First-principles data

Crystal, Space group, System, Theory, Result, measured
barium monosilicide (BaSi), Cmcm, -, DFT-PBEsol, volume 30.5 Å³/atom, volume 30.97 Å³/atom (diffraction)
W3Al, Pm-3n, -, AM05, density of states within about 0.2 eV of the Fermi level 0.411 states/eV per atom, -
Zn2Hg2Se3Te, Pm, P = 6 GPa, vdW-DF2, calculated band gap 0.15 eV, -
hcp gold, P63/mmc, +0.8% (11-20) biaxial strain, EAM (force field), lowest optical phonon at the zone centre (negative if imaginary) 44.94 cm⁻¹, -
PdCuSn2, P3m1, -, DFT-PBE, formation energy -0.27 eV/atom, -
Co2PdNi3, P3m1, -, EAM (force field), shear modulus (Hill average) 64.08 GPa; Young's modulus (Hill average) 170.8 GPa; elastic constant C11 276.7 GPa; elastic constant C12 126.6 GPa; elastic constant C13 106.7 GPa; elastic constant C33 298.6 GPa, -
In4PAs3, P-43m, -, optB88-vdW, volume 29.2 Å³/atom, -
ZrTe2O8, -, 2D form, RPBE, electron affinity 5.69 eV, -